With HSE, we obtain for Zn₂SnSiSb₄ (I4̄, tetragonal) a cell volume per atom of 29.6 Å³ per atom.

Calculations on AlSiCN (Pmn2₁, orthorhombic) with r²SCAN+rVV10 yield a cell volume per atom of 10.4 Å³ per atom.

Measurements on SbOF (Pnma) find a volume of 16.62 Å³/atom (diffraction). Calculations on antimony(III) oxide fluoride (P2₁/c, monoclinic) with r²SCAN+rVV10 yield a cell volume per atom of 15.9 Å³ per atom.

Calculations on Li₂PdH₄ (I4/mmm, tetragonal) with GGA-PBEsol yield a cell volume per atom of 8.1 Å³ per atom.

With r²SCAN, we obtain for MgAuZn₂ (F4̄3m, cubic) a cell volume per atom of 15.9 Å³ per atom.

Calculations on Sc₂HfSe₆ (P3̄1m, trigonal) with r²SCAN+rVV10 yield a cell volume per atom of 24.6 Å³ per atom.

Experiment gives Sr2VO4 (I4/mmm) a volume of 13.22 Å³/atom (diffraction). With SCAN, we obtain for α-Sr2VO4 (I4/mmm) a cell volume per atom of 12.9 Å³ per atom.

With r²SCAN, we obtain for TaGeSi (I4mm) a cell volume per atom of 15.3 Å³ per atom.

With r²SCAN+U, we obtain for Cu4Co3GaO8 (R-3m) a cell volume per atom of 10.1 Å³ per atom.

With HSE, we obtain for MgZnNi₃O₈ (R3̄m, rhombohedral) a cell volume per atom of 10.5 Å³ per atom.

In experiments on MoOF4 (P21/c), the volume is 15.25 Å³/atom (diffraction). With r²SCAN, we obtain for molybdenum tetrafluoride oxide (P4/n, tetragonal) a cell volume per atom of 14.4 Å³ per atom.

With r²SCAN, we obtain for magnesium potassium phosphate (P2₁, monoclinic) (spin polarisation off) a cell volume per atom of 14.5 Å³ per atom.

With r²SCAN, we obtain for LuYFe₄ (F4̄3m, cubic) a cell volume per atom of 16.1 Å³ per atom.

With r²SCAN, we obtain for SnSb₄As₃ (R3m, rhombohedral) a cell volume per atom of 27.8 Å³ per atom.

Calculations on LiVMo₂Se₆ (P6₃/mcm, hexagonal) with r²SCAN yield a cell volume per atom of 20.4 Å³ per atom.

With r²SCAN+rVV10, we obtain for trifluoroamine oxide (R3m, rhombohedral) a cell volume per atom of 13.8 Å³ per atom.

Calculations on Zn2Ga9AlSiAs2Te11Se2 (P1) with r²SCAN+rVV10 yield a cell volume per atom of 28.4 Å³ per atom.

With GGA-PBEsol, we obtain for KTlSc₃Te₆ (C2, monoclinic) a cell volume per atom of 32.2 Å³ per atom.

Calculations on Cu3Be2B3S8 (P-4) with HSE yield a cell volume per atom of 14.2 Å³ per atom.

With SCAN, we obtain for Sr₂Hg₃CdO₆ (C2/m, monoclinic) a cell volume per atom of 18.6 Å³ per atom.

With r²SCAN+rVV10, we obtain for BiCuTe₂ (Pnma, orthorhombic) a cell volume per atom of 29.7 Å³ per atom.

Calculations on Be₁₉CrO₂₀ (P4₂/mmc, tetragonal) with r²SCAN+U yield a cell volume per atom of 7.0 Å³ per atom.

In experiments on GeTe (Fm-3m), the volume is 27.27 Å³/atom (diffraction). Calculations on α-germanium(II) telluride with r²SCAN+rVV10 yield a cell volume per atom of 27.2 Å³ per atom.

With r²SCAN, we obtain for Fe₅Co₃ (Im3̄m, cubic) a cell volume per atom of 11.4 Å³ per atom.

Calculations on Rb₆Er₈O₁₂(O₂)₃ (P1̄, triclinic) with r²SCAN0 yield a cell volume per atom of 17.1 Å³ per atom.

With r²SCAN, we obtain for CuHg2GaS4 (I-4) a cell volume per atom of 22.0 Å³ per atom.

With r²SCAN+rVV10, we obtain for AuS (C2/m) a cell volume per atom of 21.6 Å³ per atom.

With r²SCAN+U, we obtain for Cu₂Pt₂O₃ (I4₁/amd, tetragonal) a cell volume per atom of 13.5 Å³ per atom.

Calculations on LiAgSe (P4/nmm, tetragonal) with r²SCAN+D4 yield a cell volume per atom of 19.3 Å³ per atom.

With r²SCAN, we obtain for disilicon trioxide (R3̄c, rhombohedral) a cell volume per atom of 15.3 Å³ per atom.

Calculations on Mg₃ZnGe₄As₈ (P4̄, tetragonal) with r²SCAN+rVV10 yield a cell volume per atom of 23.9 Å³ per atom.

Calculations on La3Ga3Al2SnO14 (P321) with r²SCAN yield a cell volume per atom of 13.1 Å³ per atom.